Computed values

Q: What does hybrid DFT (HSE06) give for titanium on the magnesium site (Ti_Mg) in B1 MgSe (site fraction 1/16)?
A: The net spin moment of the cell is 2 μB and the largest spin moment on one atom is 1.582 μB.

Q: What does DFT (r2SCAN) give for the orthorhombic NiCo2VSi5(100) surface (No. 44) (3.7 Å thick layer)?
A: The calculated band gap is 0.00 eV.

Task: estimate the DFT (PBEsol) result for neutral scandium on the palladium site (Sc_Pd) (4-fold site) in orthorhombic Pd3HfSc2Ge3 (No. 38) (36-atom host supercell, chemical potentials taken from the elemental phases).
Answer: formation energy 0.83 eV

Q: What does hybrid DFT (HSE06) give for the (10-10) surface of LiYCu2P2 (P-3m1) (10.2 Å film) (remark: doubtful: it includes the strain energy of another functional's geometry)?
A: The surface energy is 1.53 J/m2.

Task: estimate the DFT (r2SCAN) result for the (11-20) surface of IrCo3 (P-6m2) (5.2 Å film) (remark: doubtful: it includes the strain energy of another functional's geometry).
Answer: surface energy 2.61 J/m2

Task: estimate the DFT (PBEsol) result for the hexagonal Ti4C2PSe(11-20) surface (No. 187) (4.8 Å thick layer).
Answer: surface energy 2.40 J/m2

Task: estimate the DFT-LDA result for the rhombohedral Ni3S2(0001) surface (No. 155) (4.7 Å thick layer) (remark: doubtful: it includes the strain energy of another functional's geometry).
Answer: surface energy 1.76 J/m2

Q: What does r2SCAN+SOC give for the orthorhombic Sn2Al2La3(100) surface (No. 71) (11.0 Å thick layer)?
A: The work function is 3.51 eV.

Task: estimate the r2SCAN+SOC result for rhombohedral Al2Mo3Ti3 (No. 155).
Answer: calculated band gap 0.00 eV

Q: What does HISS give for the tetragonal AuPdSc2(110) surface (No. 123) (7.0 Å thick layer)?
A: The work function is 3.54 eV.

Task: estimate the optB86b-vdW result for a neutral lanthanum vacancy (V_La) in cubic InCu4La (No. 216) (simulation box of 24 atoms).
Answer: calculated gap between filled and empty levels 0.000 eV

Task: estimate the M05 result for S substituting for Te in Cu2HgSiSe2Te2 (C2) (1 in 8).
Answer: calculated widest gap near the Fermi level 1.800 eV and calculated gap between filled and empty levels 1.800 eV

Q: What does hybrid DFT (HSE06) give for Nb substituting for Zn in stannite Cu2ZnGeS4 (I-42m) (1 in 5) (remark: doubtful: it includes the strain energy of another functional's geometry)?
A: The substitution energy is 2.12 eV.

Q: What does PBEsol+DMFT give for neutral platinum on the chromium site (Pt_Cr) in tetragonal Pt3Cr (No. 139) (simulation box of 32 atoms)?
A: The largest lasting moment of a d shell in the paramagnet is 3.309 μB and the largest instantaneous moment of a d shell is 3.623 μB.

In the lab, CoAsS (Pca21) shows a volume of 14.49 Å³/atom (diffraction).
Q: What does MACE-MPA-0 (machine-learned potential) give for cubic CoAsS (No. 198)?
A: The volume is 14.7 Å³/atom.

Task: estimate the DFT (r2SCAN) result for Rh2Ga5 (C2/c) (remark: doubtful: it includes the strain energy of another functional's geometry).
Answer: formation energy -0.49 eV/atom